Computed values

We ran DFT (PBEsol) on ZrSi5C3Ge3 [#6] (at 4 GPa) and found that its lattice constant a is 7.437 Å, its length of lattice vector b is 2.984 Å, its lattice parameter c is 8.295 Å, its mass density is 4.532 g cm⁻³, its ⟨dNN⟩ is 2.037 Å and its shortest Ge nearest-neighbour distance is 2.362 Å.
We ran DFT (PBEsol) on MoGaAs [I4mm] (-0.8% biaxial strain in the (110) plane) and found that its lattice constant a is 3.271 Å, its lattice parameter c is 8.264 Å, its mass density is 9.035 g cm⁻³, its ⟨dNN⟩ is 2.630 Å, its shortest Mo nearest-neighbour distance is 2.612 Å and its largest Mo–ligand distance in the first coordination shell is 3.271 Å.
We ran DFT (PBEsol) on NbTa2TiC4 [#8] (-1.5% biaxial strain in the (010) plane) and found that its lattice constant a is 10.19 Å, its length of lattice vector b is 3.149 Å, its lattice parameter c is 5.320 Å, its mass density is 10.88 g cm⁻³, its ⟨dNN⟩ is 2.156 Å and its shortest Ti nearest-neighbour distance is 2.148 Å.
When MgCu2-type Ni2Sc is calculated with DFT (PBE), the lattice constant a is 6.911 Å, the mass density is 6.534 g cm⁻³ and the ⟨dNN⟩ is 2.584 Å. In the lab, it shows a = 6.926 Å (diffraction).
We ran DFT (PBE) on ordered K0.5Li0.5TaO3 [#146] and found that its lattice constant a is 5.630 Å, its lattice parameter c is 14.09 Å, its mass density is 6.492 g cm⁻³ and its ⟨dNN⟩ is 2.024 Å.
We ran DFT (PBEsol) on L21 Fe2MnSi (-1% uniaxial strain along [111]) and found that its lattice constant a is 5.510 Å, its mass density is 7.733 g cm⁻³, its ⟨dNN⟩ is 2.365 Å, its shortest Si nearest-neighbour distance is 2.363 Å, its largest Si–ligand distance in the first coordination shell is 2.393 Å and its average transverse strain is 0.213 %. Experimentally, unstrained Fe2MnSi (L2_1 full Heusler, Fm-3m) has a = 5.664 Å (300 K, powder XRD).
When CrMoN2 [P3m1] (-0.5% biaxial strain in the (0001) plane) is calculated with DFT (PBEsol), the lattice constant a is 2.747 Å, the lattice parameter c is 10.79 Å, the mass density is 8.291 g cm⁻³, the ⟨dNN⟩ is 2.062 Å, the shortest Mo nearest-neighbour distance is 2.106 Å and the largest Mo–ligand distance in the first coordination shell is 2.185 Å.
When TiNaKO3 [#15] (-3% uniaxial strain along [010]) is calculated with DFT (PBEsol), the lattice constant a is 5.809 Å, the length of lattice vector b is 10.66 Å, the lattice parameter c is 5.471 Å, the mass density is 3.121 g cm⁻³, the ⟨dNN⟩ is 2.053 Å and the shortest Na nearest-neighbour distance is 2.220 Å.
When spinel MnO2 is calculated with r2SCAN meta-GGA (remark: not the ground state), the lattice constant a is 8.045 Å, the mass density is 4.435 g cm⁻³ and the ⟨dNN⟩ is 1.905 Å. When it is measured, a = 8.03 Å (λ, powder, X-ray diffraction). When MnO2 (pyrolusite, P42/mnm) is measured, the density is 5.026 g/cm³ (given as specific gravity).
We ran r2SCAN meta-GGA on WTiCN [#160] and found that its lattice constant a is 3.040 Å, its lattice parameter c is 15.06 Å, its mass density is 10.65 g cm⁻³ and its ⟨dNN⟩ is 2.127 Å.
When NbRuSr2O6 [#87] (-1.5% biaxial strain in the (001) plane) is calculated with DFT (PBEsol), the lattice constant a is 5.492 Å, the lattice parameter c is 8.033 Å, the mass density is 6.376 g cm⁻³, the ⟨dNN⟩ is 2.094 Å, the shortest Sr nearest-neighbour distance is 2.598 Å and the largest Sr–ligand distance in the first coordination shell is 3.005 Å.
When ordered GeS0.5Se1.5 [#5] is calculated with DFT (PBE), the lattice constant a is 11.10 Å, the length of lattice vector b is 6.075 Å, the lattice parameter c is 5.953 Å, the mass density is 4.002 g cm⁻³, the ⟨dNN⟩ is 2.331 Å and the interaxial angle β in the conventional cell is 121.1 °.
We ran DFT (PBEsol) on K2MnF4 [I4/mmm] and found that its lattice constant a is 4.158 Å, its lattice parameter c is 13.11 Å, its mass density is 3.064 g cm⁻³, its ⟨dNN⟩ is 2.221 Å, its shortest K nearest-neighbour distance is 2.568 Å and its largest K–ligand distance in the first coordination shell is 2.946 Å. Experiment gives it a = 4.171, c = 13.259 Å (tetragonal) and a density of 3 g/cm³ (K2NiF4 type, pycnometry).
When NdMg [#123] (-1% biaxial strain in the (001) plane) is calculated with DFT (PBEsol), the lattice constant a is 3.791 Å.
When Ge5SiN8 [F-43m] (+3% uniaxial strain along [111]) is calculated with DFT (PBEsol), the lattice constant a is 8.216 Å, the mass density is 6.032 g cm⁻³, the ⟨dNN⟩ is 1.897 Å, the shortest N nearest-neighbour distance is 1.819 Å, the largest N–ligand distance in the first coordination shell is 2.028 Å and the average transverse strain is -0.359 %.
We ran DFT (PBEsol) on SiSn [Cm] and found that its lattice constant a is 14.11 Å, its length of lattice vector b is 4.209 Å, its lattice parameter c is 7.319 Å, its mass density is 4.553 g cm⁻³, its ⟨dNN⟩ is 2.512 Å and its interaxial angle β in the conventional cell is 99.84 °.
When BeLiAs [#129] is calculated with DFT (PBE), the lattice constant a is 3.747 Å, the lattice parameter c is 6.202 Å, the mass density is 3.466 g cm⁻³ and the ⟨dNN⟩ is 2.444 Å. Experiment gives it a = 3.749, c = 6.219 Å (diffraction) and a density of 3.41 g/cm³ (ZrSiS type, single crystal).
When Ti2AlCuO6 [#146] is calculated with r2SCAN meta-GGA, the lattice constant a is 5.014 Å, the lattice parameter c is 13.47 Å, the mass density is 4.795 g cm⁻³, the ⟨dNN⟩ is 1.898 Å, the shortest Al nearest-neighbour distance is 1.891 Å and the largest Al–ligand distance in the first coordination shell is 1.969 Å.
When SnSi5C6 [#156] is calculated with DFT (PBEsol), the lattice constant a is 3.158 Å, the lattice parameter c is 15.59 Å, the mass density is 4.084 g cm⁻³ and the ⟨dNN⟩ is 1.898 Å.
We ran DFT (PBE) on Hf5CN4 [#12] and found that its lattice constant a is 10.69 Å, its length of lattice vector b is 3.224 Å, its lattice parameter c is 7.899 Å, its mass density is 13.46 g cm⁻³, its ⟨dNN⟩ is 2.254 Å and its interaxial angle β in the conventional cell is 119.5 °.
We ran rev-vdW-DF2 on ordered Sn0.625Ge0.375O [#8] and found that its lattice constant a is 4.980 Å, its length of lattice vector b is 4.610 Å, its lattice parameter c is 23.51 Å, its mass density is 5.780 g cm⁻³, its ⟨dNN⟩ is 2.068 Å and its interaxial angle β in the conventional cell is 90.08 °.
When CdNiEr4 [#216] is calculated with DFT (PBE), the lattice constant a is 13.36 Å. In the lab, CdNiEr4 (F-43m) shows a = 13.333 Å (Guinier powder X-ray diffraction).
When NbTi [#65] (+1% biaxial strain in the (010) plane) is calculated with DFT (PBE), the lattice constant a is 3.295 Å, the length of lattice vector b is 4.576 Å, the lattice parameter c is 4.688 Å, the mass density is 6.616 g cm⁻³, the ⟨dNN⟩ is 2.819 Å and the shortest Ti nearest-neighbour distance is 2.819 Å.
We ran DFT (PBE) on ordered Mg0.5Zn0.5O [#115] and found that its lattice constant a is 3.284 Å, its lattice parameter c is 4.550 Å, its mass density is 4.117 g cm⁻³, its ⟨dNN⟩ is 1.991 Å, its shortest Zn nearest-neighbour distance is 2.011 Å and its largest Zn–ligand distance in the first coordination shell is 2.011 Å.
When ordered Hf0.8Zr0.2N [#166] is calculated with DFT (PBEsol), the lattice constant a is 3.184 Å, the lattice parameter c is 39.02 Å, the mass density is 12.73 g cm⁻³, the ⟨dNN⟩ is 2.241 Å, the shortest Hf nearest-neighbour distance is 2.220 Å and the largest Hf–ligand distance in the first coordination shell is 2.254 Å.
When Ni2La3B2N3 [#139] (+1.2% biaxial strain in the (001) plane) is calculated with r2SCAN meta-GGA, the lattice constant a is 3.802 Å, the lattice parameter c is 19.69 Å, the mass density is 6.976 g cm⁻³, the ⟨dNN⟩ is 2.029 Å, the shortest La nearest-neighbour distance is 2.523 Å and the largest La–ligand distance in the first coordination shell is 2.689 Å. Experimentally, unstrained Ni2La3B2N3 (I4/mmm) has a = 3.729, c = 20.562 Å (diffraction). Experimentally, unstrained Ni2La3B2N3 (tetragonal, I4/mmm) has a density of 6.942 g/cm³ (calculated from X-ray cell).
When ZnPdP4 [#7] (-1% uniaxial strain along [001]) is calculated with DFT (PBEsol), the lattice constant a is 5.947 Å, the length of lattice vector b is 4.860 Å, the lattice parameter c is 7.487 Å, the mass density is 4.928 g cm⁻³, the ⟨dNN⟩ is 2.248 Å and the shortest P nearest-neighbour distance is 2.204 Å.
We ran DFT (PBE) on Nb2RuIrO8 [Cmmm] and found that its lattice constant a is 6.589 Å, its length of lattice vector b is 6.673 Å, its lattice parameter c is 6.261 Å, its mass density is 7.323 g cm⁻³ and its ⟨dNN⟩ is 2.018 Å.
We ran DFT (PBE) on ordered In0.25Ga0.75As0.5Sb0.5 [#6] (-3% biaxial strain in the (001) plane) and found that its lattice constant a is 7.267 Å, its length of lattice vector b is 4.176 Å, its lattice parameter c is 7.590 Å, its mass density is 5.461 g cm⁻³, its ⟨dNN⟩ is 2.561 Å and its shortest Ga nearest-neighbour distance is 2.525 Å.
When BiNaS2 [#166] (+0.8% biaxial strain in the (0001) plane) is calculated with DFT (PBEsol), the lattice constant a is 4.045 Å, the lattice parameter c is 20.02 Å, the mass density is 5.198 g cm⁻³, the ⟨dNN⟩ is 2.849 Å, the shortest S nearest-neighbour distance is 2.826 Å and the largest S–ligand distance in the first coordination shell is 2.916 Å.
We ran DFT (PBEsol) on an atomically thin sheet of ordered In0.75Ga0.25Se and found that its lattice constant a is 3.926 Å, its length of lattice vector b is 6.817 Å, its ⟨dNN⟩ is 2.569 Å, its thickness excluding van der Waals radii is 5.333 Å, its shortest Ga nearest-neighbour distance is 2.468 Å and its largest Ga–ligand distance in the first coordination shell is 2.625 Å.
We ran r2SCAN meta-GGA on ZrHf2GeO8 [#10] and found that its lattice constant a is 4.718 Å, its length of lattice vector b is 3.158 Å, its lattice parameter c is 9.477 Å, its mass density is 7.632 g cm⁻³, its ⟨dNN⟩ is 1.999 Å and its interaxial angle β in the conventional cell is 90.88 °.